Computed values

When monoclinic MoTe2 (+0.5% axial strain in the [010] direction) is calculated with rev-vdW-DF2, the density of states within about 0.4 eV of the Fermi energy is 0.384 states/eV per atom, the strain energy per atom is 0.107 meV/atom and the stress along the uniaxial loading direction (positive for tension) is 0.417 GPa.
When YAlN2 [R-3m, no. 166] is calculated with TPSS (remark: without LO-TO splitting), the highest Γ-point phonon frequency is 619 cm-1.
When PbSrTi2O6 [Amm2, no. 38] is calculated with MACE-MPA-0 (machine-learned potential), the incompressibility is 68 GPa.
When WO3 [Pm-3m, no. 221] (+3% biaxial (001) strain at constant perpendicular cell length) is calculated with PBE0@PBE, the calculated direct band gap is 3.578 eV. In experiments on unstrained WO3 (P21/c), the smallest direct gap is 3.5 eV (direct optical gap, photoelectrochemical).
We ran PBE on Zn2NiO3 [P-3m1] (-1% biaxial strain in the (0001) plane) and found that its net magnetization is 0.00 μ_B/atom.
We ran revPBE+U on rock-salt PbTe [Fm-3m] and found that its calculated E_gap is 0.73 eV. Measurements on it find a band gap of 0.29 eV (bulk).
We ran HSE06@PBE on cubic BaF2 [Fm-3m, no. 225] and found that its calculated direct band gap is 8.757 eV. Experimentally, it has a smallest direct gap of 11.0 eV (far-UV reflectance).
We ran PBE on Al4P3Sb [Amm2, no. 38] and found that its effective mass of electrons is 0.30 mₑ.
We ran MACE-MPA-0 (machine-learned potential) on BaHfSi3O9 [P-6c2, no. 188] and found that its formation energy is -3.24 eV/atom.
We ran PBE+D3(BJ) on ZrCl [P6_3mc, no. 186] and found that its total DOS at the Fermi energy is 1.315 states/eV per atom, its average electron speed at the Fermi level is 2.603 10⁵ m/s and its total energy with respect to the R-3m structure is 449.3 meV/atom.
When Hf2Zr3N5 [R-3m] (-2.4% uniaxial strain along [1-100]) is calculated with PBEsol, the lattice constant a is 3.145 angstrom, the c-axis length is 39.69 angstrom, the mass density is 10.12 g/cm3, the ⟨d_NN⟩ is 2.229 angstrom, the shortest N–neighbor distance in the first coordination shell is 2.209 angstrom and the longest N–X distance (X = first-shell neighbor) is 2.299 angstrom.
We ran revPBE on MnFe3Ni3Co [Pmm2, no. 25] (under 9 GPa) and found that its net magnetization is 1.63 μ_B/atom.
When ScZnAlO4 [R3m, no. 160] ((0001) plane strained biaxially by -2.4%) is calculated with PBEsol, the strain along the (0001) plane normal is 2.041 %.
When SiCO4 [C222_1, no. 20] (under 15 GPa) is calculated with PBE, the calculated direct band gap is 6.831 eV.
We ran MACE-MPA-0 (machine-learned potential) on CdPtAgGa [F-43m, no. 216] and found that its formation energy is -0.12 eV/atom.
When rock-salt NaCl [Fm-3m, no. 225] (+2% axial strain in the [001] direction) is calculated with revPBE, the lowest zone-center optical phonon frequency (negative if imaginary) is 105.3 cm-1.
We ran PBE on Pb2CdSe3 [Immm, no. 71] and found that its formation energy is -0.53 eV/atom.
We ran PBEsol on BaAl2TiO6 [R32, no. 155] and found that its formation energy is -2.79 eV/atom.
We ran PET-OMat-S (machine-learned potential) on Li3Co2NiO6 [C2/m, no. 12] and found that its cell volume per atom is 8.4 A^3/atom.
When YScIn2N4 [Fmmm, no. 69] is calculated with PBE, the mass density is 6.629 g/cm3, the ⟨d_NN⟩ is 2.321 angstrom, the lattice constant a is 6.664 angstrom, the unit-cell edge length b is 9.543 angstrom and the c-axis length is 13.22 angstrom.
When BaCaHfTiO6 [I-4, no. 82] ((001) plane strained biaxially by -3%) is calculated with MACE-MPA-0 (machine-learned potential), the strain energy per atom is 21.83 meV/atom and the mean in-plane normal stress in the tension-positive convention is -9.116 GPa.
We ran PBE on Cu2BC2 [I4/mmm] (on the lattice of Li2BC2) and found that its density of states within about 0.2 eV of the Fermi energy is 0.342 states/eV per atom.
We ran rVV10 on FePt2 [P-3m1] (on the lattice of FeCo2) and found that its density of states within about 0.2 eV of the Fermi energy is 1.071 states/eV per atom, its average electron speed at the Fermi level is 4.433 10⁵ m/s, its near-E_F spin polarization is 7.13 % and its maximum atom-resolved spin moment is 2.191 Bohr magnetons.
When Co2GeWO7 [Cm, no. 8] is calculated with PBEsol, the mass density is 5.922 g/cm3, the ⟨d_NN⟩ is 1.830 angstrom, the lattice constant a is 6.324 angstrom, the unit-cell edge length b is 8.667 angstrom, the c-axis length is 5.072 angstrom and the angle between the a and c axes of the conventional cell is 101.2 degrees.